With r²SCAN+U, we obtain for MoPa<sub>2</sub>MnO<sub>8</sub> (space group I-4m2, no. 119) an electron effective mass m* of 3.50 mₑ.
Calculations on ordered NbVGe₀.₅Si₀.₅ (space group P4mm, No. 99) with r²SCAN yield a real part of the dielectric constant at a wavelength of 633 nm of 5.4 and an imaginary part of the relative permittivity at 633 nm of 26.
Calculations on MnSO<sub>4</sub> (space group Pnma, no. 62) with r²SCAN+U yield a hole mass along the a-axis of 2.1 mₑ, a hole effective mass along the b axis of 5.6 mₑ and a hole effective mass along c of 8.1 mₑ.
With r²SCAN+rVV10, we obtain for GaS (space group P-6m2, no. 187) an atomic volume of 21.5 A^3/atom. Measurements on GaS (P63/mmc) find a volume of 21.57 Å³/atom (diffraction).
With r²SCAN, we obtain for Zn<sub>5</sub>PdBa<sub>2</sub> (space group Cmcm, no. 63) an unscreened plasma energy of the conduction electrons of 3.10 eV, a minimum principal-axis bare plasma energy ħω_p,min of 2.64 eV, a lowest plasmon frequency of 9.82 eV, a −ε<sub>1</sub>/ε<sub>2</sub> at 633 nm of 0.60, a solar absorptance of an opaque sample of 32 % and a daylight transmittance of a 10 nm film of 28 %.
Calculations on C<sub>11</sub>H<sub>9</sub>F<sub>2</sub>N<sub>3</sub>O (space group P-1, no. 2) with r²SCAN+rVV10 shifted to the HSE06 gap yield an index of refraction at 39° to the b-axis for a wavelength of 589 nm of 1.54, a principal refractive index at 589 nm (9° from a) of 1.80 and a n(589 nm) at 15° from c of 1.90.
With r²SCAN, we obtain for LiPbBrF2 (space group Cmcm) a formation enthalpy of -2.33 eV/atom.
Calculations on L21 AlCrCo<sub>2</sub> with r²SCAN yield an ε<sub>2</sub> at 0.5 eV excluding the intraband (Drude) term of 61, an ε<sub>2</sub> at 0.75 eV excluding the intraband (Drude) term of 44, an ε<sub>2</sub> at 1 eV excluding the intraband (Drude) term of 25, an ε<sub>2</sub> at 1.25 eV excluding the intraband (Drude) term of 16, an ε<sub>2</sub> at 1.5 eV excluding the intraband (Drude) term of 15 and an ε<sub>2</sub> at 2 eV excluding the intraband (Drude) term of 19.
Calculations on linarite (PbCuSO<sub>6</sub>H<sub>2</sub>) with r²SCAN+U+rVV10 yield a theoretical minimum vertical gap between the valence and conduction bands of 3.32 eV and a theoretical SOC-corrected band gap of 2.16 eV.
Calculations on Au2SCl2 (space group P-1) with r²SCAN + SOC yield a hole-band spin splitting of 0.00 meV, a coefficient α of the SOC-induced valence-band spin splitting of 0.00 eV Å, a spin-splitting energy ΔE (CB) of 0.00 meV and a spin-splitting coefficient α for conduction electrons of 0.00 eV Å.
Calculations on Zn<sub>4</sub>CrV (space group F-43m, no. 216) with r²SCAN + SOC yield an orbital moment of V for a-axis magnetisation of -0.038 Bohr magnetons and an orbital moment of Cr for a-axis magnetisation of -0.019 Bohr magnetons.
With r²SCAN, we obtain for Au<sub>4</sub>PdCa (space group F-43m, no. 216) an ε<sub>2</sub> at 3 eV excluding the intraband (Drude) term of 9.0 and an ε<sub>2</sub> at 5 eV excluding the intraband (Drude) term of 5.6.